{"compound": "Ba", "space_group": "Im-3m", "system": "at 1.5 GPa", "method": "PBEsol+SOC", "near-Fermi-level density of states (DOS, window half-width ≈ 0.2 eV) [states/eV per atom]": 1.267, "mean magnitude of the group velocity on the Fermi surface [10⁵ m/s]": 3.861}
{"compound": "magnesium diboride", "space_group": "P6/mmm", "system": "lattice fixed to that of YB2", "method": "DFT-PBEsol", "near-Fermi-level density of states (DOS, window half-width ≈ 0.2 eV) [states/eV per atom]": 0.263, "mean magnitude of the group velocity on the Fermi surface [10⁵ m/s]": 7.845, "direction-averaged Drude plasma frequency [eV]": 6.332, "free-carrier plasma energy in the ab plane [eV]": 6.491, "bare c-axis plasma frequency ω_p,c [eV]": 6.001, "ρ_0λ averaged over transport directions [10⁻¹⁶ Ω m²]": 10.66}
{"compound": "nickeline (NiAs)", "space_group": "P63/mmc", "method": "r2SCAN+rVV10", "near-Fermi-level density of states (DOS, window half-width ≈ 0.2 eV) [states/eV per atom]": 0.485}
{"compound": "hcp titanium", "system": "(0001) plane strained biaxially by -3.6%, remaining dimensions unchanged", "method": "DFT-PBEsol", "near-Fermi-level density of states (DOS, window half-width ≈ 0.2 eV) [states/eV per atom]": 1.018, "direction-averaged Drude plasma frequency [eV]": 4.023, "free-carrier plasma energy in the ab plane [eV]": 3.871, "bare c-axis plasma frequency ω_p,c [eV]": 4.311, "ρ_0λ averaged over transport directions [10⁻¹⁶ Ω m²]": 11.07, "ρ_0λ within the basal plane [10⁻¹⁶ Ω m²]": 12.84, "experiment": "unstrained Ti (P63/mmc): plasma energy 2.52 eV (Drude fit by eye to infrared optical constants)"}
{"compound": "MoZr3N4", "space_group": "P-6m2", "system": "lattice fixed to that of HfZr3N4", "method": "DFT-PBEsol", "near-Fermi-level density of states (DOS, window half-width ≈ 0.2 eV) [states/eV per atom]": 0.580}
{"compound": "NiAs-type zirconium monotelluride", "method": "DFT-PBE", "near-Fermi-level density of states (DOS, window half-width ≈ 0.2 eV) [states/eV per atom]": 0.393}
{"compound": "W2BSi", "space_group": "P-6m2", "system": "on the lattice of W2CSi", "method": "DFT-PBE", "near-Fermi-level density of states (DOS, window half-width ≈ 0.2 eV) [states/eV per atom]": 0.699, "mean magnitude of the group velocity on the Fermi surface [10⁵ m/s]": 3.489}
{"compound": "Mo3Ru2Al", "space_group": "P4/mmm", "method": "DFT-PBEsol", "near-Fermi-level density of states (DOS, window half-width ≈ 0.2 eV) [states/eV per atom]": 0.743, "Hill-averaged shear modulus G_H [GPa]": 117.6, "Hill-averaged Young's modulus [GPa]": 304.2, "C11 [GPa]": 489.8, "C12 [GPa]": 81.72, "C13 [GPa]": 189.8}
{"compound": "LaAuGe", "space_group": "P6_3mc", "system": "+1.5% (0001) biaxial strain", "method": "r2SCAN+SOC", "remark": "doubtful", "near-Fermi-level density of states (DOS, window half-width ≈ 0.2 eV) [states/eV per atom]": 0.135}
{"compound": "ZrRuPtSi2", "space_group": "I-4m2", "method": "DFT-PBE", "near-Fermi-level density of states (DOS, window half-width ≈ 0.2 eV) [states/eV per atom]": 0.381}
{"compound": "LaAlSi", "space_group": "P-6m2", "system": "lattice fixed to that of SrAlSi", "method": "optB88-vdW", "remark": "doubtful", "near-Fermi-level density of states (DOS, window half-width ≈ 0.2 eV) [states/eV per atom]": 0.315}
{"compound": "TaRuGe", "space_group": "P4/nmm", "method": "DFT-PBE", "near-Fermi-level density of states (DOS, window half-width ≈ 0.2 eV) [states/eV per atom]": 0.635}